Nb2RuTe4, (110)-oriented film, about 11 Å thick (on the ordered crystal's own axes), with Se for the outermost Te by r2SCAN → DOS within ~0.2 eV of EF 0.315 states/eV per atom
Sc3Pd7 (space group P-1), Zn substituting for Pd (site 4 of 4), 1 in 21 by PBEsol → substitution energy 0.20 eV
LaRuCoB2 (space group I-4m2), neutral B-on-Ru antisite, 25-atom cell, from the pure elements by HSE06 (remark: doubtful: it includes the strain energy of another functional's geometry) → defect formation energy 3.30 eV
CaF2-type NiSi2, lead on the nickel site, 1 in 16 by LDA (remark: doubtful: it includes the strain energy of another functional's geometry) → substitution energy 6.48 eV
CuZrP2 (space group P4/nmm), (100) face, 7.1 Å film by r2SCAN → ⟨dNN⟩ 2.437 Å, film thickness t from the outermost nuclear positions 5.565 Å, minimum atomic pair distance r_min 2.283 Å
MnAu4Al2 (space group I4/mmm), neutral vacancy on the manganese sublattice, 28-atom cell by N12 → DOS within ~0.4 eV of EF 0.475 states/eV per atom, spin polarization near the Fermi level -5.24 %, largest local magnetic moment (spin contribution) 3.331 μ_B
BaCuN (space group P42/mmc), neutral Ba vacancy, 24-atom cell, from the pure elements by r2SCAN → defect formation energy 3.85 eV
t-HfO2, (101) face, 5.8 Å film by GW (G0W0 from r²SCAN) → theoretical direct gap Eg,dir 7.063 eV; vs experiment: bulk HfO2 (monoclinic, P21/c): smallest direct gap = 5.61 eV (powder, 300 K, diffuse reflectance)
chalcopyrite ZnSnN2 by HSE06 → a 4.749 Å, c-axis lattice parameter 9.558 Å, D_calc 6.536 g/cm^3, ⟨dNN⟩ 2.060 Å, minimum atomic pair distance r_min 2.059 Å
ZnGa2SeTe3 (space group P1) by r2SCAN → V/N 29.0 A^3/atom
Ga4P3Sb (space group I-42m), neutral vacancy on the phosphorus sublattice (site 1 of 2), 32-atom cell, from the pure elements by MS0 (remark: doubtful: it includes the strain energy of another functional's geometry) → defect formation energy 3.44 eV
Sc8SiAs3Te4 (space group R-3m), neutral silicon on the tellurium site (site 2 of 2), 32-atom cell by rVV10 → DOS within ~0.4 eV of EF 0.356 states/eV per atom
Ag2CuAsO4 (space group P1), Cl substituting for O (site 3 of 4), 1 in 16 by PBEsol → net spin magnetisation per cell 1 μ_B, largest local magnetic moment (spin contribution) 0.399 μ_B
AgCu5 (space group Cmmm), (100) face, 10.9 Å film by HISS (remark: doubtful: it includes the strain energy of another functional's geometry) → γ_surf 1.20 J m-2
SnSTe (space group C2) by HSE06 → theoretical widest DOS gap near the Fermi level EF 1.927 eV, theoretical highest occupied to lowest unoccupied eigenvalue gap 1.927 eV
Ca2CuAu (space group Cmmm) by HSEsol → theoretical bandgap energy 0.00 eV